DFT results

When orthorhombic Ru<sub>2</sub>ScBP (space group No. 63) is calculated with PBEsol+U+SOC, the density of states within about 0.2 eV of the Fermi energy is 0.472 states/eV per atom.
We ran MACE-MPA-0 (machine-learned potential) on Sc4RuCo2Zn (space group R-3m) and found that its lowest Γ-point phonon frequency excluding acoustic modes (imaginary reported as negative) is 88.12 1/cm.
When L12 Fe<sub>3</sub>Ge (uniaxial strain ε = -2% along [001]) is calculated with PBEsol+SOC, the density of states within about 0.2 eV of the Fermi energy is 0.776 states/eV per atom, the largest single-site spin moment (m<sub>max</sub>) is 2.177 Bohr magnetons and the largest orbital moment magnitude on any atom is 0.056 Bohr magnetons. In the lab, unstrained Fe3Ge (Pm-3m) shows an ordered moment of 2.2 μB (for Fe, by magnetisation measurements).
We ran WC on cubic F6LiPRb2 (space group No. 225) and found that its theoretical band-gap energy is 3.99 eV.
When Ca2MgCo2 (space group Immm) (on the lattice of Ca2MgRh2) is calculated with BEEF-vdW, the magnetic moment is 0.32 Bohr magnetons per atom.
We ran PET-OMat-S (machine-learned potential) on trigonal InB<sub>5</sub>P<sub>3</sub>Sb<sub>3</sub> (space group No. 156) and found that its elastic constant C<sub>11</sub> is 180.0 GPa, its elastic constant C<sub>12</sub> is 45.68 GPa, its elastic constant C<sub>13</sub> is -0.66 GPa, its elastic constant C<sub>33</sub> is -3.06 GPa and its elastic constant C<sub>44</sub> is 0.25 GPa.
When tetragonal Ru<sub>4</sub>VGe<sub>3</sub> (space group No. 139) is calculated with PET-OMat-S (machine-learned potential) (remark: without LO-TO splitting), the highest phonon wavenumber at q = 0 (without LO–TO splitting) is 304 1/cm.
When tetragonal V<sub>5</sub>Ta<sub>4</sub> (space group No. 139) is calculated with r2SCAN, the bulk modulus B<sub>0</sub> is 194 GPa.